DFT results

layered LiRhO<sub>2</sub> (R-3m) by PBE → second-order elastic constant C<sub>33</sub> 149.8 GPa, second-order elastic constant C<sub>44</sub> 30.71 GPa, ν<sub>VRH</sub> 0.322, longitudinal wave velocity of the polycrystalline aggregate 5.439 km s⁻¹, v<sub>t</sub> (polycrystal) 2.789 km s⁻¹, elastic-constant Debye temperature T<sub>D</sub> 435.0 K
YbMg2Sb2 (P-3m1) by PBEsol → second-order elastic constant C<sub>33</sub> 72.68 GPa, second-order elastic constant C<sub>44</sub> 33.06 GPa, ν<sub>VRH</sub> 0.228, longitudinal wave velocity of the polycrystalline aggregate 3.863 km s⁻¹, v<sub>t</sub> (polycrystal) 2.292 km s⁻¹, elastic-constant Debye temperature T<sub>D</sub> 250.5 K
LaPtAl3 (I4mm) by PBE → second-order elastic constant C<sub>33</sub> 151.3 GPa, second-order elastic constant C<sub>44</sub> 47.61 GPa, ν<sub>VRH</sub> 0.294, longitudinal wave velocity of the polycrystalline aggregate 4.744 km s⁻¹, v<sub>t</sub> (polycrystal) 2.563 km s⁻¹, elastic-constant Debye temperature T<sub>D</sub> 310.6 K
trigonal In<sub>2</sub>AlP<sub>2</sub>As (P3m1) by r2SCAN → second-order elastic constant C<sub>33</sub> 140.9 GPa, second-order elastic constant C<sub>44</sub> 32.61 GPa, ν<sub>VRH</sub> 0.277, H<sub>V</sub> (empirical estimate) 5.612 GPa, longitudinal wave velocity of the polycrystalline aggregate 5.227 km s⁻¹, v<sub>t</sub> (polycrystal) 2.905 km s⁻¹
Pb₃SSeTe (P3m1) by LDA → second-order elastic constant C<sub>33</sub> 81.90 GPa, second-order elastic constant C<sub>44</sub> 53.43 GPa, ν<sub>VRH</sub> 0.269, longitudinal wave velocity of the polycrystalline aggregate 3.506 km s⁻¹, v<sub>t</sub> (polycrystal) 1.971 km s⁻¹, elastic-constant Debye temperature T<sub>D</sub> 213.4 K
rubidium tetrachloroplatinate(II) (P4/mmm) by PBEsol → second-order elastic constant C<sub>33</sub> 22.52 GPa, second-order elastic constant C<sub>44</sub> 7.93 GPa, ν<sub>VRH</sub> 0.253, longitudinal wave velocity of the polycrystalline aggregate 2.455 km s⁻¹, v<sub>t</sub> (polycrystal) 1.412 km s⁻¹, elastic-constant Debye temperature T<sub>D</sub> 147.7 K
rhombohedral In<sub>3</sub>AlO<sub>6</sub> (R3) by LDA → second-order elastic constant C<sub>33</sub> 252.5 GPa, second-order elastic constant C<sub>44</sub> 77.49 GPa, ν<sub>VRH</sub> 0.313, longitudinal wave velocity of the polycrystalline aggregate 6.613 km s⁻¹, v<sub>t</sub> (polycrystal) 3.447 km s⁻¹, elastic-constant Debye temperature T<sub>D</sub> 512.2 K
trigonal GaAlP<sub>2</sub> (P3m1) by r2SCAN → second-order elastic constant C<sub>33</sub> 193.5 GPa, second-order elastic constant C<sub>44</sub> 43.27 GPa, ν<sub>VRH</sub> 0.251, H<sub>V</sub> (empirical estimate) 8.034 GPa, longitudinal wave velocity of the polycrystalline aggregate 7.042 km s⁻¹, v<sub>t</sub> (polycrystal) 4.062 km s⁻¹
tetragonal Ba<sub>2</sub>SnZrO<sub>6</sub> (P4/mmm) by PBEsol → second-order elastic constant C<sub>33</sub> 308.3 GPa, second-order elastic constant C<sub>44</sub> 88.87 GPa, ν<sub>VRH</sub> 0.245, longitudinal wave velocity of the polycrystalline aggregate 6.530 km s⁻¹, v<sub>t</sub> (polycrystal) 3.793 km s⁻¹, elastic-constant Debye temperature T<sub>D</sub> 515.8 K
α-WO<sub>3</sub> (P4/nmm) by PBE → second-order elastic constant C<sub>33</sub> 164.8 GPa, second-order elastic constant C<sub>44</sub> 56.74 GPa, ν<sub>VRH</sub> 0.256, longitudinal wave velocity of the polycrystalline aggregate 6.421 km s⁻¹, v<sub>t</sub> (polycrystal) 3.679 km s⁻¹, elastic-constant Debye temperature T<sub>D</sub> 500.9 K; vs experiment: WO3 (phase not stated): Debye temperature = 380 K (1 to 55 K, calorimetric, heat capacity)
tetragonal LaRu<sub>2</sub>Cd<sub>2</sub>B (P4/mmm) by PBEsol → second-order elastic constant C<sub>33</sub> 190.8 GPa, second-order elastic constant C<sub>44</sub> 55.26 GPa, ν<sub>VRH</sub> 0.297, longitudinal wave velocity of the polycrystalline aggregate 4.973 km s⁻¹, v<sub>t</sub> (polycrystal) 2.670 km s⁻¹, elastic-constant Debye temperature T<sub>D</sub> 339.2 K
tetragonal TiO<sub>2</sub> (P4<sub>2</sub>/mnm), on the lattice of SnO2 by PBE → second-order elastic constant C<sub>33</sub> 222.3 GPa, second-order elastic constant C<sub>44</sub> 75.68 GPa, ν<sub>VRH</sub> 0.158, longitudinal wave velocity of the polycrystalline aggregate 6.792 km s⁻¹, v<sub>t</sub> (polycrystal) 4.329 km s⁻¹, elastic-constant Debye temperature T<sub>D</sub> 608.5 K; vs experiment: unstrained TiO2 (P42/mnm): transverse speed of sound = 5.14 km/s (Voigt-Reuss-Hill average of measured elastic constants), Debye temperature = 781 K (from elastic constants, from Voigt-Reuss-Hill speeds of measured elastic constants); unstrained TiO2 (rutile, P42/mnm): C33 = 483.95 GPa (single crystal, 298 K), C44 = 123.9 GPa (single crystal), Poisson's ratio = 0.28, longitudinal speed of sound = 9.262 km/s (single crystal, 298 K, Hill average from single-crystal constants, ultrasonic pulse)
trigonal AlGa<sub>2</sub>N<sub>3</sub> (P-3m1) by r2SCAN → second-order elastic constant C<sub>33</sub> 604.6 GPa, second-order elastic constant C<sub>44</sub> 152.4 GPa, ν<sub>VRH</sub> 0.214, longitudinal wave velocity of the polycrystalline aggregate 8.783 km s⁻¹, v<sub>t</sub> (polycrystal) 5.295 km s⁻¹, elastic-constant Debye temperature T<sub>D</sub> 837.2 K
Al2Cu (P4/mmm) by PBEsol → second-order elastic constant C<sub>33</sub> 159.9 GPa, second-order elastic constant C<sub>44</sub> 55.11 GPa
tetragonal SnSi<sub>3</sub> (P-4m2) by PBE → second-order elastic constant C<sub>33</sub> 117.7 GPa, second-order elastic constant C<sub>44</sub> 57.46 GPa, ν<sub>VRH</sub> 0.213, H<sub>V</sub> (empirical estimate) 7.291 GPa, longitudinal wave velocity of the polycrystalline aggregate 6.141 km s⁻¹, v<sub>t</sub> (polycrystal) 3.709 km s⁻¹
trigonal InAgCu<sub>2</sub> (P-3m1) by PBEsol → second-order elastic constant C<sub>33</sub> 181.1 GPa, second-order elastic constant C<sub>44</sub> 42.91 GPa, ħω_p (directional average) 8.107 eV, unscreened plasma energy in the basal plane 8.259 eV, ω<sub>p</sub> ∥ c 7.793 eV, direction-averaged resistivity scaling figure of merit (ρ<sub>0λ</sub>) 8.421 10⁻¹⁶ Ω m²
Sc2GaAlO6 (R3) by PBEsol → second-order elastic constant C<sub>33</sub> 252.5 GPa, second-order elastic constant C<sub>44</sub> 84.73 GPa
PbGe11 (P3m1) by r2SCAN → second-order elastic constant C<sub>33</sub> 151.1 GPa, second-order elastic constant C<sub>44</sub> 35.34 GPa, ν<sub>VRH</sub> 0.221, longitudinal wave velocity of the polycrystalline aggregate 4.608 km s⁻¹, v<sub>t</sub> (polycrystal) 2.758 km s⁻¹, elastic-constant Debye temperature T<sub>D</sub> 314.1 K
trigonal MgHgSe<sub>2</sub> (P3m1) by LDA → second-order elastic constant C<sub>33</sub> 79.54 GPa, second-order elastic constant C<sub>44</sub> 11.71 GPa
ReSSe (P63mc) by PBE+D3(BJ) → second-order elastic constant C<sub>33</sub> 65.63 GPa, second-order elastic constant C<sub>44</sub> 19.84 GPa, ν<sub>VRH</sub> 0.249
trigonal Cd<sub>4</sub>Hg<sub>2</sub>SeS<sub>5</sub> (P3m1) by PBEsol → second-order elastic constant C<sub>33</sub> 92.45 GPa, second-order elastic constant C<sub>44</sub> 14.22 GPa, ν<sub>VRH</sub> 0.372, longitudinal wave velocity of the polycrystalline aggregate 3.708 km s⁻¹, v<sub>t</sub> (polycrystal) 1.676 km s⁻¹, elastic-constant Debye temperature T<sub>D</sub> 191.2 K
tetragonal InAlPSb (P-4m2) by WC → second-order elastic constant C<sub>33</sub> 85.41 GPa, second-order elastic constant C<sub>44</sub> 36.52 GPa
2H-GaAs by PBE+D4 → second-order elastic constant C<sub>33</sub> 156.0 GPa, second-order elastic constant C<sub>44</sub> 33.74 GPa, ν<sub>VRH</sub> 0.248, H<sub>V</sub> (empirical estimate) 6.370 GPa, longitudinal wave velocity of the polycrystalline aggregate 4.880 km s⁻¹, v<sub>t</sub> (polycrystal) 2.825 km s⁻¹; vs experiment: GaAs (F-43m): Poisson's ratio = 0.24, Knoop hardness = 750 kgf/mm² (50 g load), longitudinal speed of sound = 5.24 km/s, transverse speed of sound = 3.35 km/s (300 K)
trigonal ReSTe (P-3m1) by PBE+D3(BJ) → second-order elastic constant C<sub>33</sub> 74.55 GPa, second-order elastic constant C<sub>44</sub> 0.61 GPa, ν<sub>VRH</sub> 0.365
hexagonal Ta<sub>2</sub>NbN<sub>3</sub> (P-62c) by PBEsol → second-order elastic constant C<sub>33</sub> 687.1 GPa, second-order elastic constant C<sub>44</sub> 196.7 GPa
Ba2TiSnO6 (P4/mmm) by PBE → second-order elastic constant C<sub>33</sub> 267.5 GPa, second-order elastic constant C<sub>44</sub> 101.6 GPa
rhombohedral MgZnGe<sub>2</sub>O<sub>6</sub> (R3), on the lattice of MgZnSn2O6 by PBEsol → second-order elastic constant C<sub>33</sub> 8.78 GPa, second-order elastic constant C<sub>44</sub> 27.14 GPa, ν<sub>VRH</sub> 0.074, longitudinal wave velocity of the polycrystalline aggregate 3.762 km s⁻¹, v<sub>t</sub> (polycrystal) 2.552 km s⁻¹, elastic-constant Debye temperature T<sub>D</sub> 368.4 K
β-InSe by PBE+D4+SOC → second-order elastic constant C<sub>33</sub> 39.06 GPa, second-order elastic constant C<sub>44</sub> 8.97 GPa, ν<sub>VRH</sub> 0.278
tetragonal Cd<sub>2</sub>SeS (P-4m2) by rev-vdW-DF2 → second-order elastic constant C<sub>33</sub> 61.93 GPa, second-order elastic constant C<sub>44</sub> 21.21 GPa, ν<sub>VRH</sub> 0.372, longitudinal wave velocity of the polycrystalline aggregate 3.747 km s⁻¹, v<sub>t</sub> (polycrystal) 1.694 km s⁻¹, elastic-constant Debye temperature T<sub>D</sub> 188.0 K
rhombohedral Pb<sub>2</sub>GeSi (R3m) by PBE → second-order elastic constant C<sub>33</sub> 76.57 GPa, second-order elastic constant C<sub>44</sub> 20.04 GPa
hexagonal PCl<sub>3</sub> (P6<sub>3</sub>) by r²SCAN+D3(BJ) → second-order elastic constant C<sub>33</sub> 8.66 GPa, second-order elastic constant C<sub>44</sub> 5.55 GPa, ν<sub>VRH</sub> 0.298
tetragonal BaTi<sub>2</sub>HfO<sub>6</sub> (P4/mmm) by PBE → second-order elastic constant C<sub>33</sub> 338.6 GPa, second-order elastic constant C<sub>44</sub> 35.74 GPa, ν<sub>VRH</sub> 0.346, longitudinal wave velocity of the polycrystalline aggregate 6.020 km s⁻¹, v<sub>t</sub> (polycrystal) 2.917 km s⁻¹, elastic-constant Debye temperature T<sub>D</sub> 425.4 K